Computed values

Formula; Space group; System; Method; Result; expt.
SnSiO4; P21; -; PBE; "lattice constant a 5.315 angstrom; b 8.973 angstrom; length of lattice vector c 5.384 angstrom; density 3.130 g/cm^3; mean distance to the closest neighbouring atom 1.683 angstrom; lattice parameter β (conventional cell) 119.4 deg"; -
Zn4ZrSb2As2; P4/mmm; (001) in-plane biaxial strain of -1.5%; PBEsol; "lattice constant a 3.876 angstrom; length of lattice vector c 12.79 angstrom; density 6.447 g/cm^3; mean distance to the closest neighbouring atom 2.638 angstrom; shortest Zn–X distance (X in the first shell) 2.602 angstrom; distance from Zn to its farthest first-shell neighbor 2.741 angstrom"; -
Mo2CoS4; C2/m; (001) in-plane biaxial strain of +1.5%; PBEsol; "lattice constant a 12.34 angstrom; b 3.207 angstrom; length of lattice vector c 5.800 angstrom; density 6.062 g/cm^3; mean distance to the closest neighbouring atom 2.305 angstrom; shortest S–X distance (X in the first shell) 2.257 angstrom"; Mo2CoS4 (C2/m): a = 13.091, b = 3.277, c = 5.897 Å (diffraction, on the paper's own axes)
SrFe2SnO6; P4/mmm; at 8 GPa; LDA; "lattice constant a 3.682 angstrom; length of lattice vector c 7.340 angstrom; density 6.909 g/cm^3; mean distance to the closest neighbouring atom 1.983 angstrom; mean Fe-site bond distance (CN = 6) 1.841 angstrom"; -
GaVO4; Cmmm; -; PBEsol; "lattice constant a 6.288 angstrom; b 6.586 angstrom; length of lattice vector c 2.854 angstrom; density 5.188 g/cm^3; mean distance to the closest neighbouring atom 1.875 angstrom"; -
Ga5AlN6; Cm; (001) in-plane biaxial strain of -3%; PBE; "lattice constant a 11.45 angstrom; b 3.107 angstrom; length of lattice vector c 7.755 angstrom; density 5.722 g/cm^3; mean distance to the closest neighbouring atom 1.920 angstrom; shortest Al–X distance (X in the first shell) 1.887 angstrom"; -
V3Cr2C; P4132; -; PBE; lattice constant a 6.534 angstrom; -
Sr2RhO4; I4/mmm; -; PBEsol; "lattice constant a 3.870 angstrom; length of lattice vector c 12.56 angstrom; density 6.040 g/cm^3; mean distance to the closest neighbouring atom 2.101 angstrom"; a = 3.85, c = 12.9 Å (K2MgF4 type)